First-principles data

TiCs₄Te₄ (space group #114) was studied in PBE, where its average volume per atom equals 52.2 Å^3/atom.
Within r²SCAN+rVV10, Ag2TiBr6 (space group P-31m) is found to have an average volume per atom of 27.7 Å^3/atom.
AgTmTe₂ (space group #160) was studied in r²SCAN+rVV10, where its average volume per atom equals 30.9 Å^3/atom.
Within r²SCAN+U, OsCr₂O₆ (space group #136) is found to have an average volume per atom of 10.1 Å^3/atom.
Within r²SCAN+rVV10, manganese(IV) selenite (space group #14) is found to have an average volume per atom of 13.5 Å^3/atom.
Within r²SCAN+U+rVV10, ScFeZnO₄ (space group #160) is found to have an average volume per atom of 11.4 Å^3/atom.
Within r2SCAN, Ir₄MgGd (space group #216) is found to have an average volume per atom of 17.2 Å^3/atom.
Within r²SCAN+rVV10, GaSiBr₃ (space group #10) is found to have an average volume per atom of 30.2 Å^3/atom.
Within rev-vdW-DF2, silicon diiodide (space group #2) is found to have an average volume per atom of 37.4 Å^3/atom.
ThBeN₂ (space group #122) (spin polarization neglected) was studied in PBE, where its average volume per atom equals 12.1 Å^3/atom.
PtBaS (space group #198) was studied in r2SCAN, where its average volume per atom equals 23.9 Å^3/atom.
Within r2SCAN, BiXeF₇ (space group #11) is found to have an average volume per atom of 21.4 Å^3/atom.
Within r²SCAN+rVV10, SrTlCl₃ (space group #62) is found to have an average volume per atom of 31.2 Å^3/atom.
Within r²SCAN+rVV10, mercury(I) oxide (space group #20) is found to have an average volume per atom of 19.1 Å^3/atom.
CuSnF3 (space group R3m) was studied in rev-vdW-DF2, where its average volume per atom equals 14.7 Å^3/atom.
Within r²SCAN+U, La4Co3O10 (space group Fmm2) is found to have an average volume per atom of 12.2 Å^3/atom.
Within r2SCAN, Rh8Hg2Cd3Sn3 (space group Pm-3m) is found to have an average volume per atom of 16.4 Å^3/atom.
Within r²SCAN+rVV10, Li3CrF6 (space group P21/c) is found to have an average volume per atom of 9.4 Å^3/atom.
BeNiHf₂ (space group #38) was studied in r2SCAN, where its average volume per atom equals 15.8 Å^3/atom.
MnPbCs₂Cl₆ (space group #225) was studied in r2SCAN, where its average volume per atom equals 31.0 Å^3/atom.
PbCo2H3O2(PO4)2 (space group P-1) was studied in r²SCAN+U, where its average volume per atom equals 10.1 Å^3/atom.
LaRbS₂ (space group #166) was studied in r²SCAN+rVV10, where its average volume per atom equals 30.4 Å^3/atom. When LaRbS2 (R-3m) is measured, the volume is 30.54 Å³/atom (293 K, diffraction).
Within r2SCAN, Si3As4S12 (space group P-43m) is found to have an average volume per atom of 41.9 Å^3/atom.
Within r2SCAN, TaOs6Ir3 (space group P21/m) is found to have an average volume per atom of 14.3 Å^3/atom.